B1 ThC: calculated and measured properties

Lattice constant a. Calculations give 5.293 Å with AM05, 5.294 Å with PBEsol, 5.356 Å with optB88-vdW, 5.36 Å with PBE0, 5.353 Å with HSE06, 5.413 Å with LAK, 5.363 Å with r2SCAN, 5.36 Å with r²SCAN-L, 5.351 Å with SCAN, 5.265 Å with LDA, 5.293 Å with HSE06+D3, 5.348 Å with PBE, 5.333 Å with revTPSS and 5.359 Å with BEEF-vdW. In the lab it is 5.342 Å (B1 (NaCl)), 5.34 Å (fcc) and 5.344 Å.

Debye temperature. Calculations give 336 K with r²SCAN, from the elastic constants, 325.7 K with rVV10, 335 K with r2SCAN, 307.1 K with MACE-MPA-0 (machine-learned potential) and 330.7 K with PBEsol. Measurements give 262 K (calorimetric, heat capacity).

Thermal expansion at 300 K. Calculations give 7.4 10⁻⁶/K with PBEsol, 7.2 10⁻⁶/K with PBEsol, quasi-harmonic to first order, 9.6 10⁻⁶/K with r²SCAN, quasi-harmonic to first order and 10.2 10⁻⁶/K with r2SCAN. Experiment gives 6.48 10⁻⁶/K (rock salt) and 6.53 10⁻⁶/K (295 to 1173 K, lattice parameter against temperature).

Density. Calculations give 10.73 g/cm³ with vdW-DF3-opt2, 10.51 g/cm³ with r2SCAN, 10.92 g/cm³ with PBEsol, 10.6 g/cm³ with r²SCAN+rVV10, 10.57 g/cm³ with HSE06 and 10.59 g/cm³ with PBE. Experiment gives 10.67 g/cm³ (NaCl type, X-ray density) and 10.64 g/cm³ (X-ray density).